First-principles data

CuZnMnGaO4 (I-4), start: HSE06; spin-polarised G₀W₀@HSE06; margin from the conduction edge up to the lowest empty d level by G0W0 from HSE06 4.09 eV
ThVN$_{3}$ (#221); r2SCAN meta-GGA; bulk modulus 267 GPa
half-Heusler HfPtGe; r2SCAN meta-GGA; net magnetic moment 0.00 μB per atom
SrCaAgF5 (Immm); r2SCAN meta-GGA; density 4.72 g/cm³; energy above competing phases 22 meV/atom; cohesive energy 4.84 eV/atom
Bi$_{2}$ZrO$_{6}$ (#149); r2SCAN meta-GGA; bulk modulus 129 GPa
YVCo$_{3}$ (#187); r2SCAN meta-GGA; formation energy -0.02 eV per atom
LiAu$_{3}$Al$_{5}$ (#44); r2SCAN meta-GGA; formation energy -0.45 eV per atom
AlB8 (P-1), no spin; r2SCAN meta-GGA; density 2.63 g/cm³; cohesive energy 5.89 eV/atom; states at Fermi level 0.038 per eV per atom
Ta(CN$_{2}$)N (#84); r2SCAN+rVV10; calculated least direct gap 1.93 eV
AlSeF$_{7}$ (#1); HSE06 hybrid DFT; calculated band gap 7.07 eV
MnCuPo$_{2}$ (#129); r2SCAN meta-GGA; density 7.77 g/cm³; cohesive energy 2.98 eV/atom; states at Fermi level 0.49 per eV per atom
BaSb$_{2}$ (#14); r2SCAN meta-GGA; volume 38.9 Å³ per atom [lab value: BaSb2 (P21/m): volume 35.13 Å³/atom (diffraction)]
Bi2Fe2O5 (Cc); r2SCAN+U+rVV10; formation energy -1.33 eV per atom
Sc2Cr3O12 (P-3), (0001) surface; r2SCAN meta-GGA; surface energy 0.88 J/m²
Ba$_{2}$La$_{2}$Ti$_{4}$H$_{3}$O$_{9}$ (#194); r2SCAN meta-GGA; calculated band gap 0.00 eV
MnAlB (#12); r2SCAN meta-GGA; largest atomic moment 0.84 μB; magnetisation 0.00 T; size of the spin polarisation at Fermi level 0.00 %; lead of parallel spins over the best other order -73 meV per magnetic atom
CsMo$_{2}$Br$_{6}$Cl (#141); r2SCAN+U; shear modulus 11 GPa; Young's modulus 27 GPa
Ta$_{3}$Fe$_{2}$Si (#7); r2SCAN meta-GGA; largest atomic moment 2.42 μB; magnetisation 0.00 T; size of the spin polarisation at Fermi level 0.00 %; lead of parallel spins over the best other order -26 meV per magnetic atom
Bi$_{2}$IrVTe$_{6}$ (#2); r2SCAN+rVV10; formation energy -0.29 eV per atom
Zr$_{2}$GeO$_{6}$ (#60); r2SCAN meta-GGA; density 6.05 g/cm³; energy above competing phases 49 meV/atom; cohesive energy 6.65 eV/atom
CaCoCrVSe$_{6}$ (#149); r2SCAN meta-GGA; largest atomic moment 2.89 μB; magnetisation 0.21 T; size of the spin polarisation at Fermi level 88 %; lead of parallel spins over the best other order 33 meV per magnetic atom
neodymium disulfide (#14); r2SCAN+rVV10; volume 21.9 Å³ per atom [lab value: NdS2 (P4/nmm): volume 21.65 Å³/atom (diffraction)]
Ba3Lu2Bi2O11 (R-3m); r2SCANh; calculated band gap 2.38 eV
Dy$_{2}$MoO$_{5}$ (#10); r2SCAN meta-GGA; shear modulus 65 GPa; Young's modulus 173 GPa
Zr3CoC (Cmcm); r2SCAN meta-GGA; formation energy -0.50 eV per atom
ordered In$_{0.5}$Ga$_{1.5}$S$_{3}$ (#8); r2SCAN+rVV10; net magnetic moment 0.00 μB per atom
MgCrAs (#129); r2SCAN meta-GGA; net magnetic moment 0.00 μB per atom
Ta$_{3}$Be$_{16}$C$_{10}$ (#123); r2SCAN meta-GGA; net magnetic moment 0.00 μB per atom
KBe$_{5}$Al$_{4}$B$_{11}$O$_{28}$ (#3); r2SCAN meta-GGA; bulk modulus 203 GPa
Mn$_{2}$Pd (#139); r2SCAN meta-GGA; largest atomic moment 3.97 μB; magnetisation 0.00 T; size of the spin polarisation at Fermi level 0.00 %; lead of parallel spins over the best other order -269.3 meV per magnetic atom
SrMo$_{2}$O$_{4}$ (#11); r2SCAN meta-GGA; formation energy -2.19 eV per atom
TiMnRu$_{2}$Si$_{2}$ (#164); GGA-PBEsol; density 8.10 g/cm³; energy above competing phases 61 meV/atom; states at Fermi level 0.50 per eV per atom